First-principles data

According to DFT (r2SCAN), Ra3RuO7 (P4/mbm) has a formation energy of -1.93 eV/atom.
At the DFT (r2SCAN) level, La4PdCu3 (No. 25) shows a formation energy of -0.32 eV/atom.
At the hybrid DFT (HSE06) level, Rb2AgLuF6 (No. 87) shows a formation energy of -3.06 eV/atom.
According to hybrid DFT (HSE06), AgZnInSe3 (No. 122) has a formation energy of -0.64 eV/atom.
At the DFT (r2SCAN) level, Sc2Ni (No. 227) shows a formation energy of -0.32 eV/atom.
At the DFT (r2SCAN) level, Zr3AlC2 MAX phase (No. 194) shows a formation energy of -0.85 eV/atom.
According to DFT (r2SCAN), Cd3Te2S (No. 9) has a formation energy of -0.63 eV/atom.
At the DFT (r2SCAN) level, NiRuSe4 (P21/c) shows a formation energy of -0.42 eV/atom.
At the r2SCANh level, NaZnAsO4 (P63) shows a formation energy of -1.72 eV/atom.
According to DFT (r2SCAN), Nb4BeC2 (No. 63) has a formation energy of -0.55 eV/atom.
At the DFT (r2SCAN) level, Cu2InSe3 (No. 9) shows a formation energy of -0.45 eV/atom.
In the lab, Sr2Si (Pnma) shows a formation enthalpy of -119.1 kJ/mol (powder, 298 K, Knudsen effusion mass spectrometry and weight loss). At the r2SCAN+rVV10 level, orthorhombic Sr2Si (Pnma) shows a formation energy of -0.48 eV/atom.